First-principles data

At the PBEsol+DMFT level, Hf2ZrVSe8 (hafnium zirconium vanadium selenide) [C2/m, No. 12] shows a highest long-lived on-site d-electron moment in the paramagnetic (PM) phase of 1.247 Bohr magnetons, a max. instantaneous d moment of 2.059 Bohr magnetons and a quasiparticle mass enhancement 1/Z of 2.018.
According to DFT-PBEsol, Rh4CoNiZn6 intermetallic [I4/mmm, No. 139] has a DOS within ~0.4 eV of EF of 0.894 states/eV per atom, a spin polarization near EF of -19.25 % and a max. atomic spin moment ms of 0.636 Bohr magnetons.
According to DFT-r2SCAN, PdNi5 intermetallic [P-62m, No. 189] has a C13 of 123.4 GPa, a C33 of 334.4 GPa, a C44 of 51.14 GPa, a max. atomic spin moment ms of 0.805 Bohr magnetons, a Voigt-Reuss-Hill Poisson ratio ν_VRH of 0.340 and a longitudinal wave speed cL in a polycrystal of 5.536 km s⁻¹.
At the rev-vdW-DF2 level, NdBr3 [Cmcm] shows a unit cell dimension a of 4.126 angstrom, a unit-cell parameter b of 12.60 angstrom, a cell parameter along the c axis of 9.080 angstrom, a mass density of 5.402 g/cc and a mean nearest-neighbour distance of 2.962 angstrom. Experimentally, it has a = 4.11, b = 12.65, c = 9.16 Å (on the paper's own axes) and a density of 5.35 g/cm³ (given as specific gravity).
According to DFT-r2SCAN, In4NAs3 [P3m1, No. 156] has a Debye characteristic temperature from elastic data of 239.9 K.
At the r²SCAN+D3(BJ) level, AgTe2O5 [C2/c] shows a largest O–ligand distance in the first coordination shell of 2.160 angstrom.
At the AK13 level, GaAlBAs3 [Cm, No. 8] shows a directionally averaged hole effective mass (harmonic mean) of 0.234 m0.
According to PET-OMat-S (machine-learned potential), Rb2GeBr3Cl2I [Cm] (remark: without LO-TO splitting) has a highest optical phonon frequency at Γ of 268 cm⁻¹.